Simulation summary

r2SCAN+rVV10 gives Sc3Tc (P6_3/mmc) a width of the hyperbolic range of photon energy of 0.00 eV, a chroma C* of 2, a lightness L* of 82, a redness a* of 1, a yellowness b* of 0.0 and a least plasma energy over polarisations of 3.14 eV.

AMSET (on r2SCAN's bands) gives K2Sn2S5 (C2/c) a mobility of electrons in the photodiode of 20.2 cm²/(V s) and a mobility of holes in the photodiode of 5.4 cm²/(V s).

r2SCAN, from the optical spectrum gives Ti5Ge3 (P6_3/mcm) a plasma energy of the free electrons of 2.40 eV.

r2SCAN gives Fe7GaAl4(10-13) (P-3m1) a surface energy of 1.90 J/m².

r2SCAN+rVV10 predicts that ThMnAl (Imma) has a largest atomic moment of 3.73 μB, a magnetisation of 0.00 T, a size of the spin polarisation at Fermi level of 0.00 % and a lead of parallel spins over the best other order of -73 meV per magnetic atom.

optB86b-vdW predicts that Ra2Al (C2/m) has a density of 5.47 g/cm³, an energy above competing phases of 74 meV/atom and a states at Fermi level of 1.44 per eV per atom.

r2SCAN+D4 gives rhombohedral diantimony triselenide (R-3m) a shear modulus of 21 GPa and a Young's modulus of 51 GPa.

r2SCAN, for the best-conducting or the mean polarisation gives Rh3Te2 (Cmcm) (remark: above a zero of ε1 at 4.60 eV that is too damped to count) an energy of the lowest plasmon for the best-conducting or the mean polarisation of 21.67 eV.

Kwant, on bands from HSE06 with spin-orbit coupling predicts that Mg4SiS6 (Cc) (remark: or less) has a peak forward tunnelling current of -6 log₁₀ of A/cm² and a tunnelling current at a reverse bias of 0.3 V of -6 log₁₀ of A/cm².

a photodiode's simulation (drift-diffusion, with HSE06's gap and carriers and r2SCAN+rVV10's spectrum) predicts that CaGeTe2 (R-3m) (wavelength: 940, thickness: 800, diameter: 10, bias: 2.8, gap: HSE06, bands: hse06) has a quantum efficiency at 940 nm of 0.00 % and a bandwidth-efficiency product of 0.00 GHz.

r2SCAN gives Pd3PtIn4 (Im-3m) a net moment of 0.00 μB per atom.

r2SCAN+rVV10 predicts that CdZnSb2(100) (P2_12_12_1) has a surface energy of 0.52 J/m².

HSEsol gives TaIBr4 (Pmmn) a volume of 42.2 Å³ per atom.

r2SCAN+rVV10 gives SrIrAs (P2_13) a volume of 23.0 Å³ per atom.

r2SCAN gives YTiSi (P4/nmm) a density of 4.41 g/cm³, an energy above competing phases of -34 meV/atom, a cohesive energy of 5.23 eV/atom and a states at Fermi level of 0.40 per eV per atom.

r2SCAN+U predicts that CaMoO3 (Pnma) has a lowest optical vibration of 101 cm⁻¹.

r2SCAN gives Ca5Si2Bi (I4/mcm) a volume of 28.4 Å³ per atom.

r2SCAN gives Na6MgBr8 (Fm-3m) a lattice thermal conductivity in its best direction at 300 K by the Boltzmann equation in r2SCAN of 0.95 W/(m K).

HSE06, on the structure from r2SCAN+U gives MgNi4O8 (R-3m) an electronic permittivity of 6.60.

r2SCAN predicts that Ni8Pd3As4 (Fm-3m) has a volume of 12.4 Å³ per atom.

HSE06 predicts that hexagonal lanthanum oxysulphide (P-3m1) (temperature: 300) has a lattice thermal conductivity along c at 300 K by the Boltzmann equation in HSE06 of 7.94 W/(m K). As measured, it has a thermal conductivity of 0.05 W/(cm K) (hexagonal, single crystal).

r2SCAN gives ZrN (zirconium(III) nitride) (P6_3/mmc) a volume of 12.1 Å³ per atom. In experiments on ZrN (Fm-3m), the volume is 11.99 Å³/atom (diffraction).

r2SCAN gives LaCo2B2 (I4/mmm) an energy of formation of -0.44 eV per atom.

linear response in r2SCAN gives Y3AsSe2 (Immm) an electron-phonon coupling λ of 0.38.

r2SCAN with the gap of HSE06, with independent particles predicts that Bi3(TeO6)(BO3) (P6_3) (gap: own) has a highest principal long-wave refractive index of 2.11 and an energy of the single oscillator that stands for its dispersion of 7.8 eV.

r2SCANh, of the electrons alone, at long wavelengths gives Ag2InBSe4 (I-4) a birefringence of 0.024 and a refractive index of 2.727.

r2SCAN+U with independent particles and r2SCAN+U's gap predicts that La2FeGaO6 (P2_1/c) (gap: own, wavelength: 413, thickness: 200) has a spread of the onset of absorption between polarisations of 0.04 eV, an absorption coefficient at 413 nm of 3.85 per μm, a limiting solar efficiency of a film 200 nm thick of 4.1 % and an electronic permittivity by independent particles of 5.04.

HSE06 predicts that Tl2Cd2TeO6 (C2/m) has a calculated band gap of 2.23 eV.

isotropic Eliashberg theory in r2SCAN gives Ca3Al2Si2 (Immm) a superconducting temperature by isotropic Eliashberg theory in r2SCAN of 0.0 K.

Eliashberg theory (on r2SCAN's linear response, with PBEsol's spin-orbit correction) gives NiPtGe2 (P2_1/m) a Sommerfeld coefficient γ in r2SCAN, with any correction for spin-orbit coupling of 4.68 mJ/(mol K²), a superconducting temperature by anisotropic Eliashberg theory in r2SCAN, with any correction for spin-orbit coupling of 0.1 K, an electron-phonon coupling λ of 0.37, a superconducting temperature by isotropic Eliashberg theory of 0.1 K, a London penetration depth without defects in r2SCAN, with any correction for spin-orbit coupling of 51 nm and a coherence length without defects of 4991 nm.

r2SCAN with the gap of HSE06, with independent particles gives ScInO3 (R-3) a film's extinction coefficient k at 365 nm of 0.00 and a film's refractive index n at 365 nm of 2.11.

r2SCAN gives FeAl (iron monoaluminide) (P4/mmm) a largest atomic moment of 2.26 μB, a magnetisation of 0.00 T, a size of the spin polarisation at Fermi level of 0.00 % and a lead of parallel spins over the best other order of -176 meV per magnetic atom. When FeAl (Pm-3m) is measured, the ordered moment is 0 μB (for Fe).